Computed values

With r²SCAN, we obtain for Sn2CaBaO6 (space group P4/mmm, no. 123) (remark: doubtful) a hole eff. mass (directional harmonic avg.) of 1.715 mₑ. With HSE, we obtain for cesium hydrogen fluoride (CsHF2) (space group P6_3/mmc, no. 194) (remark: doubtful) a hole eff. mass (directional harmonic avg.) of 4.388 mₑ. With r2SCAN+D3(BJ), we obtain for GaInS3 (space group R3m, no. 160) (remark: doubtful) a hole eff. mass (directional harmonic avg.) of 0.799 mₑ. Calculations on PtSe2O8 (space group C2/m) with r2SCAN+rVV10 yield a hole eff. mass (directional harmonic avg.) of 2.735 mₑ, an arithmetic mean of the Voigt and Reuss shear moduli of 9.22 GPa, a Young's modulus E in the Hill approximation of 24.70 GPa and a VRH Poisson's ratio of 0.339. Calculations on Cs3SbF6 (space group R3, no. 146) with GGA-PBEsol (remark: doubtful) yield a hole eff. mass (directional harmonic avg.) of 4.014 mₑ. Calculations on BaPbMo2O8 (space group I-4) with revTPSS yield a hole eff. mass (directional harmonic avg.) of 2.747 mₑ. With DFT-LDA, we obtain for C2H6Mg (space group P2_1/c, no. 14) (on the lattice of C2H6Zn) (remark: doubtful) a hole eff. mass (directional harmonic avg.) of 1.773 mₑ. With MS1, we obtain for TiBa2GeO6 (space group P4/mmm, no. 123) (remark: doubtful) a hole eff. mass (directional harmonic avg.) of 1.164 mₑ. Calculations on bismuth oxyselenide (Bi2O2Se) (space group I4/mmm, no. 139) (+1.5% uniaxial strain along [100]) with OFR2 yield a hole eff. mass (directional harmonic avg.) of 0.515 mₑ. In the lab, unstrained Bi2O2Se (I4/mmm) shows a hole mass of 2.41 m_e (single crystal, longitudinal, ARPES). Calculations on C28H26Ge2 (space group P-1, no. 2) with r2SCAN+D3(BJ) (remark: doubtful) yield a hole eff. mass (directional harmonic avg.) of 3.130 mₑ. With r2SCAN+rVV10, we obtain for C3H6N10O3 (space group P1, no. 1) (at 6 GPa) a hole eff. mass (directional harmonic avg.) of 1.751 mₑ. With HLE16, we obtain for Sn2Au4Ba2SeS5Te2 (space group P1, no. 1) a hole eff. mass (directional harmonic avg.) of 0.767 mₑ. Calculations on Hf2N2Se (space group P63/mmc) with DFT-LDA yield a hole eff. mass (directional harmonic avg.) of 0.379 mₑ. With GLLB-SC, we obtain for AlFeNaH6 (space group P312, no. 149) (+0.75% biaxial strain in the (0001) plane) (remark: doubtful) a hole eff. mass (directional harmonic avg.) of 6.843 mₑ. With PBEsol+D3(BJ), we obtain for SrRb2F2I2 (space group I4/mmm, no. 139) a hole eff. mass (directional harmonic avg.) of 1.015 mₑ. Calculations on carbon ditelluride (CTe2) (space group Pbcn, no. 60) (+2.4% biaxial strain in the (001) plane, other dimensions held) with rVV10 yield a hole eff. mass (directional harmonic avg.) of 0.463 mₑ, an E_strained − E_unstrained of 2.572 meV/atom and a mean in-plane stress σ∥ (positive = tensile) of 0.474 GPa.